First-principles data

Compound  Space group  System  experiment  Functional  Remark  Result
ZnSnO2  I4mm, #107  -  -  LAK  -  hole effective mass mh* harmonically averaged over directions 0.548 mₑ
LaBiAl2O6  Imm2, #44  -  -  HSE06@PBE  -  calculated direct band gap 5.039 eV
Cu  Fm-3m  -  -  DFT-PBEsol  -  density of states within about 0.2 eV of the Fermi energy 0.298 states/eV per atom; average vF 10.86 10⁵ m/s
Na2PdAs2  Cmcm, #63  -  -  PET-OMat-S (machine-learned potential)  -  incompressibility 25 GPa
ordered Hf0.5Zr0.5O2  C2/m, #12  biaxially strained by -1% in the (010) plane  -  MACE-MPA-0 (machine-learned potential)  -  average volume per atom 11.1 Å3/atom
Ti2N2O  Cmc21, #36  -  -  MACE-MPA-0+D3(BJ) (machine-learned potential)  -  shear modulus (VRH average) 23.38 GPa; Young's modulus (Voigt–Reuss–Hill average) 55.80 GPa; VRH Poisson's ratio 0.193; aggregate compressional wave velocity VP 4.601 km s⁻¹; isotropic aggregate VS 2.838 km s⁻¹; θD from the mean sound velocity 370.0 K
Ag3Cu5O4  Cm, #8  uniaxial [001] strain of +1.6%, laterally clamped  -  DFT-PBEsol  -  total energy per atom referenced to zero strain 1.116 meV atom⁻¹; applied uniaxial stress (σ > 0 for tension) 1.890 GPa
perovskite magnesium metagermanate  -  (001) in-plane biaxial strain of +1%, no out-of-plane cell relaxation  -  SevenNet-l3i5 (machine-learned potential)  -  total energy per atom referenced to zero strain 2.623 meV atom⁻¹; average in-plane stress (σxx + σyy)/2 (tensile > 0) 4.291 GPa
ordered GeS1.25Te0.25Se0.5  Cm, #8  -  -  PET-OMat-S (machine-learned potential)  without LO-TO splitting  highest optical phonon frequency at Γ 318 1/cm
ordered In0.25Ga0.5Al0.25Sb  R3m, #160  -  -  PET-MAD-S 1.6 (machine-learned potential)  -  lowest optical phonon frequency at Γ (imaginary shown as negative) 34.31 1/cm
yttrium niobate  P21, #4  biaxially strained by -0.8% in the (100) plane  unstrained YNbO4 (C2/c): volume 12.22 Å³/atom (diffraction)  MACE-MPA-0 (machine-learned potential)  -  average volume per atom 12.4 Å3/atom
Ba2RuNbO6  P4/mmm, #123  -  -  DFT-PBEsol  -  density of states within about 0.2 eV of the Fermi energy 0.323 states/eV per atom; spin polarisation near the Fermi level -16.29 %; highest spin magnetic moment among all atomic sites 0.724 Bohr magnetons
ordered Hf0.75Zr0.25S2  C2/m, #12  -  -  PBE+D3(BJ)  -  average volume per atom 21.6 Å3/atom
HfTi3N4Cl4  Cmm2  -  -  vdW-DF-cx  -  calculated band gap 0.80 eV
CdPbSSe  R3m  +0.5% biaxial strain in the (11-20) plane  -  DFT-PBEsol  -  a 4.086 angstrom; c-axis length 20.02 angstrom; density 7.449 g/cm^3; mean distance to the closest neighbouring atom 2.813 angstrom; distance from lead to the closest atom in its first coordination shell 2.963 angstrom; distance from Pb to its farthest first-shell neighbor 3.015 angstrom
Na2LiCo3O6  C2/m  -1.5% biaxial strain in the (001) plane  -  DFT-PBE  -  average volume per atom 9.1 Å3/atom
LN  Amm2, #38  -  LiNbO3 (R3c): band gap 3.9 eV  WC  -  calculated band gap 2.43 eV
Na2GaBC2  P-6m2, #187  -  -  DFT-PBEsol  -  c-axis length 8.606 angstrom; density 3.347 g/cm^3
WTa3O8  Cm, #8  6 GPa  -  DFT (r2SCAN)  -  a 12.88 angstrom; unit-cell parameter b 3.873 angstrom; c-axis length 6.686 angstrom; density 9.167 g/cm^3; mean distance to the closest neighbouring atom 1.919 angstrom; avg. NN distance at the W site (7 neighbors) 2.115 angstrom
ordered CoGe0.25Si0.75  R3, #146  1.5 GPa  -  DFT-PBE  -  lowest optical phonon frequency at Γ (imaginary shown as negative) 176.5 1/cm
anti-CdI2-type tantalum hemicarbide  -  -  a = 3.104, c = 4.939 Å (anti-CdI2 type, neutron powder diffraction), density 15 g/cm³  DFT-PBEsol  -  a 3.097 angstrom; c-axis length 4.925 angstrom; density 15.18 g/cm^3; mean distance to the closest neighbouring atom 2.180 angstrom
rubidium fluosilicate  Fm-3m, #225  uniaxial [111] strain of -1%  unstrained Rb2SiF6 (Fm-3m): refractive index 1.3534 (at 589 nm)  DFT-PBEsol  -  lowest optical phonon frequency at Γ (imaginary shown as negative) 66.25 1/cm; mean high-frequency relative permittivity 1.953; directionally averaged long-wavelength refractive index 1.397; double refraction (ne − no) 0.000
Cu3IBr2  P-3m1, #164  -  -  GFN1-xTB (tight binding)  without LO-TO splitting  highest optical phonon frequency at Γ 159 1/cm
Pb3Si5  Pmm2, #25  uniaxial [100] strain of -1%  -  DFT (r2SCAN)  -  distance from Si to its farthest first-shell neighbor 2.669 angstrom; mean transverse strain ε_trans 0.353 %
Cs2CoAsI  Ima2, #46  -  -  PET-OMat-S (machine-learned potential)  -  average volume per atom 40.1 Å3/atom
TiSi3O8  R3m, #160  -  -  hybrid DFT (HSE06)  -  calculated band gap 5.99 eV
ordered GaSe0.25S0.75  P3m1, #156  biaxially strained by +3.6% in the (0001) plane  -  PBE+D3(BJ)  -  hole effective mass mh* harmonically averaged over directions 0.240 mₑ; average in-plane stress (σxx + σyy)/2 (tensile > 0) 3.938 GPa
MnP-type nickel monosilicide  Pnma, #62  (001) in-plane biaxial strain of +1.6%, no out-of-plane cell relaxation  -  PET-OMat-S (machine-learned potential)  -  total energy per atom referenced to zero strain 7.121 meV atom⁻¹; average in-plane stress (σxx + σyy)/2 (tensile > 0) 5.554 GPa
InAl4  I4/mmm  -  -  MACE-MPA-0 (machine-learned potential)  -  enthalpy of formation 0.09 eV/atom
Zr3Ta3Ga4  Amm2, #38  (001) in-plane biaxial strain of +1.6%, no out-of-plane cell relaxation  -  PET-OMat-S (machine-learned potential)  -  total energy per atom referenced to zero strain 8.970 meV atom⁻¹; average in-plane stress (σxx + σyy)/2 (tensile > 0) 4.723 GPa
La2SSe2  P-6m2, #187  -  -  HSE06@PBE  -  calculated band gap 1.99 eV
KYCo2O6  P4/mmm  -  -  MACE-MPA-0 (machine-learned potential)  without LO-TO splitting  highest optical phonon frequency at Γ 501 1/cm